First-principles data

Calculations on GaAl$_{3}$As$_{2}$Sb$_{2}$ (Pm, #6) with PET-MAD-S 1.6 (machine-learned potential) yield a speed of sound (longitudinal, polycrystalline) of 4.865 km s⁻¹, a S-wave velocity of the polycrystalline material of 2.769 km s⁻¹ and an elastic-constant Debye temperature T$_{D}$ of 309.1 K.

Calculations on cubic SnBaO$_{3}$ (Pm$\bar{3}$m, #221) with GGA-PBEsol yield a speed of sound (longitudinal, polycrystalline) of 6.260 km s⁻¹, a S-wave velocity of the polycrystalline material of 3.686 km s⁻¹ and an elastic-constant Debye temperature T$_{D}$ of 502.9 K. In the lab, SnBaO3 (Pm-3m) shows a longitudinal speed of sound of 6.37 km/s (at 95% of full density, at room temperature, by ultrasonic pulse-echo, on a polycrystal), a transverse speed of sound of 3.82 km/s (polycrystal, 95% dense, 295 K, ultrasonic pulse-echo) and a Debye temperature of 522 K (polycrystal, 95% dense, from elastic constants, ultrasonic pulse-echo sound speeds).

With EAM (force field), we obtain for fcc Cu a speed of sound (longitudinal, polycrystalline) of 4.753 km s⁻¹, a S-wave velocity of the polycrystalline material of 2.317 km s⁻¹ and an elastic-constant Debye temperature T$_{D}$ of 340.3 K. When Cu (Fm-3m) is measured, the longitudinal speed of sound is 4.7 km/s (polycrystal, 293 K), the transverse speed of sound is 2300 m/s (298 K) and the Debye temperature is 315 K (fcc, 298 K).